Simulation summary

- IGZO (R3m), +1% isotropic strain within the (0001) plane: PET-MAD-S 1.6 (machine-learned potential) V/N 11.8 Å³/atom
- Ga₈P₃As₅ (Amm2): PET-OMat-S (machine-learned potential) V/N 22.7 Å³/atom
- LaPb2TaO6 (R3): DFT (PBE) V/N 16.2 Å³/atom
- Cd₃Ni₄Ge₃ (P2/m): PET-OMat-S (machine-learned potential) V/N 16.1 Å³/atom
- paraelectric lithium tantalate, at a pressure of 4 GPa: PET-OMat-S (machine-learned potential) V/N 10.6 Å³/atom; vs experiment: LiTaO3 (R3c) at ambient pressure: volume = 10.56 Å³/atom (diffraction)
- scandium aluminate (R-3c), at a pressure of 5 GPa: rigid-ion Morse (force field) V/N 9.6 Å³/atom; vs experiment: ScAlO3 (Pnma) at ambient pressure: volume = 9.30 Å³/atom (293 K, diffraction)
- beta-cobalt: DFT (LDA) V/N 10.0 Å³/atom; vs experiment: volume = 11.17 Å³/atom (diffraction)
- RuPC (Pmm2): MACE-MPA-0 (machine-learned potential) V/N 11.3 Å³/atom